{"formula": "ZrSnPtS6", "sg": "#156", "xc": "optPBE-vdW", "CBM effective mass [m0]": 0.58}
{"formula": "In3GaAlP5", "sg": "Imm2", "xc": "DFT-PBEsol", "V/N [A^3/atom]": 23.2}
{"formula": "CsLiHgSe2", "sg": "I-4m2", "xc": "DFT-r2SCAN", "hole effective mass (harmonic mean over directions) [m0]": 0.469}
{"formula": "MoIr5", "sg": "Cmmm", "xc": "HSE12s", "calculated bandgap energy [eV]": 0.00}
{"formula": "FeCo4Mn", "sg": "#156", "xc": "DFT-PBEsol", "V/N [A^3/atom]": 10.2}
{"formula": "WPtMo2S8", "sg": "#187", "xc": "vdW-DF-cx", "electronic DOS in a window of about ±0.4 eV centered on the Fermi energy [states/eV per atom]": 0.254}
{"formula": "RuRh2Pt", "sg": "#123", "xc": "DFT-r2SCAN", "room-temperature resistivity [uOhm cm]": 8.4}
{"formula": "AlB2-type calcium disilicide", "xc": "r²SCAN-L", "V/N [A^3/atom]": 20.1, "expt.": "CaSi2 (P-3m1): volume 22.25 Å³/atom (diffraction)"}
{"formula": "RuRhNiAl3", "sg": "#99", "xc": "DFT-r2SCAN", "electronic DOS in a window of about ±0.2 eV centered on the Fermi energy [states/eV per atom]": 0.259, "isotropically averaged Drude plasma energy [eV]": 4.405, "bare in-plane plasma frequency ωp,ab [eV]": 4.663, "Drude plasma frequency for light polarized along c [eV]": 3.838, "directionally averaged resistivity–mean free path product [10⁻¹⁶ Ω m²]": 16.78, "ρ0λ within the basal plane [10⁻¹⁶ Ω m²]": 13.99}
{"formula": "Sc3Co6CdIn2", "sg": "#12", "xc": "DFT-r2SCAN", "mean interatomic distance between indium and its 14 nearest neighbouring atoms [angstrom]": 2.843, "mean interatomic distance between cadmium and its 14 nearest neighbouring atoms [angstrom]": 2.842}
{"formula": "HfMoSi", "sg": "#46", "xc": "DFT-PBEsol", "room-temperature resistivity [uOhm cm]": 48.3}
{"formula": "Nb3Rh", "sg": "Pm-3n", "xc": "PBEsol+DMFT", "maximum dynamically screened moment of a d shell in the paramagnetic state [Bohr magnetons]": 0.120, "instantaneous d-shell moment (maximum over sites) [Bohr magnetons]": 1.732, "quasi-particle mass in units of the bare band mass": 1.128}
{"formula": "Mg3Hf2Ru", "sg": "#123", "xc": "DFT-PBEsol", "V/N [A^3/atom]": 20.0}
{"formula": "Ru2Cu2Zn3Cd", "sg": "Fmmm", "case": "+1% biaxial strain in the (001) plane", "xc": "r²SCAN+SOC", "electronic DOS in a window of about ±0.2 eV centered on the Fermi energy [states/eV per atom]": 0.396, "E_strain [meV atom⁻¹]": 2.324, "average of the two in-plane principal stresses (tension taken as positive) [GPa]": 2.530}
{"formula": "ScRuGa", "sg": "#74", "xc": "DFT-r2SCAN", "ΔEf [eV/atom]": -0.64}
{"formula": "Ba2MgS3", "sg": "#71", "xc": "DFT-r2SCAN", "V/N [A^3/atom]": 27.9}
{"formula": "TiNbC", "sg": "#109", "xc": "DFT-PBEsol", "room-temperature resistivity [uOhm cm]": 35.2}
{"formula": "Ca2ScAg3", "sg": "#123", "xc": "DFT-PBEsol", "remark": "without LO-TO splitting", "top zone-centre optical mode [cm-1]": 187}
{"formula": "K2SrSnTe4", "sg": "#121", "case": "-0.75% uniaxial strain along [100]", "xc": "GLLB-SC", "calculated bandgap energy [eV]": 1.94}
{"formula": "cubic calcium metasilicate perovskite", "sg": "#221", "case": "+1% uniaxial strain along [001]", "xc": "DFT-PBEsol", "low-frequency dielectric constant": 21.7, "expt.": "unstrained CaSiO3 (wollastonite, P-1): static permittivity 6.57 (60 Hz, 250 mesh powder in liquid, powder in dielectric liquid)"}
{"formula": "CaTlSbBr6", "sg": "#149", "xc": "DFT-PBEsol", "remark": "doubtful", "CBM effective mass [m0]": 1.08}
{"formula": "MoN", "sg": "P-62m", "xc": "DFT-r2SCAN", "calculated bandgap energy [eV]": 0.00, "expt.": "MoN (hexagonal, ordered, P63mc): band gap 0 eV (a metal, no gap)"}
{"formula": "dititanium nitride", "sg": "#164", "case": "on the lattice of Hf2N", "xc": "HSE12s", "remark": "without LO-TO splitting", "top zone-centre optical mode [cm-1]": 426}
{"formula": "ordered Sn0.25Si0.75", "sg": "#44", "case": "-0.8% uniaxial strain along [001]", "xc": "M08-HX", "calculated minimum direct energy gap [eV]": 2.751}